Computed values

Within PET-OMAD-S (machine-learned potential), Pb$_{3}$Si$_{2}$Sn$_{3}$ [P3m1] is found to have a shear modulus (VRH average) of 15.44 GPa, a Young's modulus (Voigt–Reuss–Hill average) of 41.05 GPa, a C$_{11}$ of 60.89 GPa, a C$_{12}$ of 29.69 GPa, a C$_{13}$ of 26.54 GPa and a C$_{33}$ of 74.04 GPa.

Within MACE-MPA-0 (machine-learned potential), AgLiO [P4/mmm] is found to have a shear modulus (VRH average) of 42.82 GPa, a Young's modulus (Voigt–Reuss–Hill average) of 108.6 GPa, a largest normal-mode wavenumber at the simulation cell's Brillouin-zone center of 513.3 cm^-1, a ν (Hill average) of 0.268, a longitudinal acoustic velocity (polycrystalline average) of 4.799 km s⁻¹ and a v$_{t}$ (polycrystal) of 2.702 km s⁻¹.

As measured, BaS3Zr (Pnma) has a Young's modulus of 84.2 GPa (single crystal, nanoindentation). Within DFT (PBEsol), perovskite BaS$_{3}$Zr [Pnma] is found to have a shear modulus (VRH average) of 31.65 GPa, a Young's modulus (Voigt–Reuss–Hill average) of 79.74 GPa, a ν (Hill average) of 0.260, a longitudinal acoustic velocity (polycrystalline average) of 4.612 km s⁻¹ and a v$_{t}$ (polycrystal) of 2.628 km s⁻¹.

Experiment gives InP (F-43m) a shear modulus of 34 GPa, a Young's modulus of 95 GPa (polycrystal), a C11 of 101.1 GPa (298 K), a C12 of 56 GPa, a C44 of 45.6 GPa (298 K) and a Poisson's ratio of 0.37 (zincblende, single crystal, 300 K, stress and strain within (111) plane, derived from measured elastic constants, ultrasound velocity). InP was studied in PET-OMAD-S (machine-learned potential), where its shear modulus (VRH average) equals 31.61 GPa, its Young's modulus (Voigt–Reuss–Hill average) equals 81.32 GPa, its C$_{11}$ equals 90.39 GPa, its C$_{12}$ equals 49.94 GPa, its C$_{44}$ equals 42.64 GPa and its ν (Hill average) equals 0.286.

CoFeMn [Fmm2] was studied in MEAM (force field), where its shear modulus (VRH average) equals 56.24 GPa, its Young's modulus (Voigt–Reuss–Hill average) equals 152.4 GPa, its largest normal-mode wavenumber at the simulation cell's Brillouin-zone center equals 246.7 cm^-1, its ν (Hill average) equals 0.355, its longitudinal acoustic velocity (polycrystalline average) equals 5.571 km s⁻¹ and its v$_{t}$ (polycrystal) equals 2.642 km s⁻¹.

Within PET-OMat-S (machine-learned potential), SnSi5C6 [R3] is found to have a shear modulus (VRH average) of 158.9 GPa, a Young's modulus (Voigt–Reuss–Hill average) of 372.9 GPa, a C$_{11}$ of 426.3 GPa, a C$_{12}$ of 99.89 GPa, a C$_{13}$ of 48.15 GPa and a C$_{33}$ of 466.6 GPa.

Al$_{3}$N$_{8}$Ta$_{3}$ [R-3m] was studied in PET-OMAD-S (machine-learned potential), where its shear modulus (VRH average) equals 110.2 GPa, its Young's modulus (Voigt–Reuss–Hill average) equals 284.9 GPa, its C$_{11}$ equals 410.5 GPa, its C$_{12}$ equals 173.2 GPa, its C$_{13}$ equals 100.4 GPa and its C$_{33}$ equals 489.8 GPa.

In experiments on Sn (I41/amd), the shear modulus is 18 GPa, the Poisson's ratio is 0.36, the transverse speed of sound is 1594 m/s (293 K) and the Debye temperature is 200 K (compiled low-temperature limit). In experiments on Sn (phase not stated), the longitudinal speed of sound is 3.32 km/s (bulk (plate) velocity). In experiments on Sn (β (tetragonal), I41/amd), the Young's modulus is 44 GPa. Within PET-MAD-S 1.6 (machine-learned potential), Sn [Cmmm] (remark: doubtful) is found to have a shear modulus (VRH average) of 25.08 GPa, a Young's modulus (Voigt–Reuss–Hill average) of 63.28 GPa, a ν (Hill average) of 0.262, a longitudinal acoustic velocity (polycrystalline average) of 3.359 km s⁻¹, a v$_{t}$ (polycrystal) of 1.909 km s⁻¹ and a Debye temperature from elastic constants of 206.5 K.

Within SevenNet-l3i5+D3(BJ) (machine-learned potential), In$_{2}$SSe [R3m] is found to have a shear modulus (VRH average) of 13.04 GPa, a Young's modulus (Voigt–Reuss–Hill average) of 34.64 GPa, a C$_{11}$ of 68.84 GPa, a C$_{12}$ of 35.53 GPa, a C$_{13}$ of 15.81 GPa and a C$_{33}$ of 45.09 GPa.

TiSiN2O [Cc] was studied in MACE-MPA-0 (machine-learned potential), where its shear modulus (VRH average) equals 32.16 GPa, its Young's modulus (Voigt–Reuss–Hill average) equals 84.71 GPa, its ν (Hill average) equals 0.317, its longitudinal acoustic velocity (polycrystalline average) equals 6.577 km s⁻¹, its v$_{t}$ (polycrystal) equals 3.406 km s⁻¹ and its Debye temperature from elastic constants equals 466.9 K.

In experiments on Ir (fcc, Fm-3m), the shear modulus is 209 GPa and the Young's modulus is 520 GPa. hcp Ir was studied in PET-OMat-S (machine-learned potential), where its shear modulus (VRH average) equals 121.6 GPa, its Young's modulus (Voigt–Reuss–Hill average) equals 325.5 GPa and its structural energy difference ΔE relative to the fcc phase equals 80.99 meV per atom.

Within MACE-MPA-0 (machine-learned potential), ScGaN2 [R-3m] (on the lattice of InGaN2) is found to have a shear modulus (VRH average) of 46.16 GPa, a Young's modulus (Voigt–Reuss–Hill average) of 124.3 GPa, a C$_{11}$ of 305.8 GPa, a C$_{12}$ of 106.9 GPa, a C$_{13}$ of 29.53 GPa and a C$_{33}$ of 279.6 GPa.

Within PET-OMAD-S (machine-learned potential), TaW2Mo3N6 [P3m1] is found to have a shear modulus (VRH average) of 51.39 GPa, a Young's modulus (Voigt–Reuss–Hill average) of 144.5 GPa, a C$_{11}$ of 278.5 GPa, a C$_{12}$ of 183.3 GPa, a C$_{13}$ of 262.3 GPa and a C$_{33}$ of 561.4 GPa.

C$_{4}$Ge$_{2}$PbSi$_{5}$ [R3] was studied in MACE-MPA-0 (machine-learned potential), where its shear modulus (VRH average) equals 37.77 GPa, its Young's modulus (Voigt–Reuss–Hill average) equals 100.2 GPa, its C$_{11}$ equals 145.6 GPa, its C$_{12}$ equals 65.90 GPa, its C$_{13}$ equals 66.55 GPa and its C$_{33}$ equals 186.1 GPa.

RbBH8O7 [P-1] was studied in MACE-MPA-0+D3(BJ) (machine-learned potential), where its shear modulus (VRH average) equals 8.91 GPa, its Young's modulus (Voigt–Reuss–Hill average) equals 23.41 GPa and its ν (Hill average) equals 0.314.

AuCo$_{5}$Sn$_{2}$ [Amm2] was studied in PET-OMat-S (machine-learned potential), where its shear modulus (VRH average) equals 42.73 GPa and its Young's modulus (Voigt–Reuss–Hill average) equals 116.2 GPa.

PbSi$_{5}$ [P-1] was studied in PET-OMat-S (machine-learned potential), where its shear modulus (VRH average) equals 39.88 GPa, its Young's modulus (Voigt–Reuss–Hill average) equals 100.1 GPa, its ν (Hill average) equals 0.255, its longitudinal acoustic velocity (polycrystalline average) equals 5.410 km s⁻¹, its v$_{t}$ (polycrystal) equals 3.102 km s⁻¹ and its Debye temperature from elastic constants equals 359.6 K.

Within PET-OMat-S (machine-learned potential), CoGePdSi [Pm] is found to have a shear modulus (VRH average) of 64.00 GPa and a Young's modulus (Voigt–Reuss–Hill average) of 168.4 GPa.

Ni$_{2}$PdSi$_{4}$Ti [Pm] was studied in PET-OMat-S (machine-learned potential), where its shear modulus (VRH average) equals 48.21 GPa and its Young's modulus (Voigt–Reuss–Hill average) equals 129.5 GPa.

Within PET-OMat-S (machine-learned potential), La2FeCoSi2 [P-4m2] is found to have a shear modulus (VRH average) of 49.37 GPa, a Young's modulus (Voigt–Reuss–Hill average) of 120.2 GPa, a C$_{11}$ of 181.2 GPa, a C$_{12}$ of 49.24 GPa, a C$_{13}$ of 28.42 GPa and a C$_{33}$ of 97.49 GPa.

As$_{3}$Ga$_{2}$In [Imm2] (same cell size and shape as InGa$_{2}$P$_{3}$) was studied in PET-OMat-S (machine-learned potential), where its shear modulus (VRH average) equals 28.84 GPa, its Young's modulus (Voigt–Reuss–Hill average) equals 78.66 GPa, its ν (Hill average) equals 0.364, its longitudinal acoustic velocity (polycrystalline average) equals 4.790 km s⁻¹, its v$_{t}$ (polycrystal) equals 2.217 km s⁻¹ and its Debye temperature from elastic constants equals 263.0 K.

Ge$_{3}$Pb$_{2}$Si [P3m1] was studied in PET-OMat-S (machine-learned potential), where its shear modulus (VRH average) equals 22.34 GPa, its Young's modulus (Voigt–Reuss–Hill average) equals 57.34 GPa, its C$_{11}$ equals 77.99 GPa, its C$_{12}$ equals 29.82 GPa, its C$_{13}$ equals 23.95 GPa and its C$_{33}$ equals 86.00 GPa.

KLiNb$_{2}$O$_{6}$ [R3] was studied in MACE-MPA-0 (machine-learned potential), where its shear modulus (VRH average) equals 28.46 GPa and its Young's modulus (Voigt–Reuss–Hill average) equals 71.88 GPa.

Within GFN1-xTB (tight binding), Pb7SeTe6 [C2/m] is found to have a shear modulus (VRH average) of 49.01 GPa and a Young's modulus (Voigt–Reuss–Hill average) of 125.5 GPa.